Cu$_{3}$In$_{2}$Sn in Amm2, no. 38 / PET-OMAD-S (machine-learned potential) / formation energy from the elements: 0.1 eV per atom
TaPd$_{7}$ in C2/m, no. 12 / GFN1-xTB (tight binding) / incompressibility: 164 GPa
FePt$_{6}$Cd in P4/mmm, no. 123 / SevenNet-l3i5 (machine-learned potential) / G$_{VRH}$: 75.82 GPa / isotropic Young's modulus in the Voigt–Reuss–Hill (VRH) scheme: 206.3 GPa / stiffness matrix element C11: 313.7 GPa / stiffness matrix element C12: 213.1 GPa / stiffness matrix element C13: 210.2 GPa / stiffness matrix element C33: 325.8 GPa
Mo$_{2}$Si in I4/mcm, no. 140 / r²SCAN / theoretical density: 8.420 g/cm³ / mean distance to the closest neighbouring atom: 2.523 Å / a-axis length: 5.937 Å / lattice parameter c: 4.923 Å / average distance from the Mo site to its 5 nearest neighbors: 2.573 Å
Fe$_{2}$InS$_{2}$ in I4/mmm, no. 139 / MS-PBEl / volume per atom: 17 Å³/atom
ordered Zr$_{0.5}$Ti$_{0.5}$O$_{2}$ in P$\bar{4}$2$_{1}$m, no. 113, -1% strain applied along the [001] axis / r2SCAN+rVV10 (remark: doubtful) / effective mass of electrons: 1.30 mₑ
FeNi$_{2}$B in Pnma, no. 62, +1% equibiaxial strain in (001) / SevenNet-0 (machine-learned potential) / volume per atom: 10 Å³/atom
Cd2ZnS2Te in P3m1, +1.5% uniaxial strain along [1-100], other dimensions held / PBEsol / ΔE vs. the undeformed cell: 1.013 meV/atom / applied uniaxial stress (σ > 0 for tension): 1.115 GPa
Ir$_{3}$Rh$_{3}$Pt$_{2}$Al$_{8}$ in Fmm2, no. 42, Fmm2 ordered phase, 43% dissimilar pairs / PBEsol / calculated bandgap: 0.0 eV
FeCo$_{3}$Ni$_{3}$ in P6$_{3}$/m, no. 176, -3.6% equibiaxial strain in (0001) / r²SCAN / volume per atom: 10 Å³/atom
NbO (niobium monoxide) in Pm$\bar{3}$m, no. 221, -0.75% strain applied along the [111] axis / PBEsol / density of states within about 0.2 eV of the Fermi energy: 0.374 states/eV per atom / ΔE vs. the undeformed cell: 0.680 meV/atom / applied uniaxial stress (σ > 0 for tension): -2.309 GPa
TcCuF$_{6}$ in R$\bar{3}$, no. 148, +0.75% equibiaxial strain in (0001) / AM05 / calculated bandgap: 0.0 eV
ordered BiInTe$_{1.5}$S$_{1.5}$ in Pm, no. 6 / PET-MAD-S 1.6+D3(BJ) (machine-learned potential) / formation energy from the elements: -0.5 eV per atom
ordered In$_{0.5}$Ga$_{0.5}$Al$_{5}$N$_{5}$As in P1, no. 1, +1% strain applied along the [100] axis / r²SCAN / density of states within about 0.4 eV of the Fermi energy: 0.034 states/eV per atom / ΔE vs. the undeformed cell: 0.657 meV/atom / applied uniaxial stress (σ > 0 for tension): 1.805 GPa
epsilon-titanium monoxide / PBEsol / volume per atom: 10 Å³/atom [measured: TiO (Fm-3m): volume 9.89 Å³/atom (diffraction)]
HfCr$_{4}$Zn$_{3}$ in P4/mmm, no. 123, at the lattice parameters of HfCr$_{4}$Al$_{3}$ / PBEsol / mean distance to the closest neighbouring atom: 2.632 Å / average first-shell bond length around the Zn site: 2.770 Å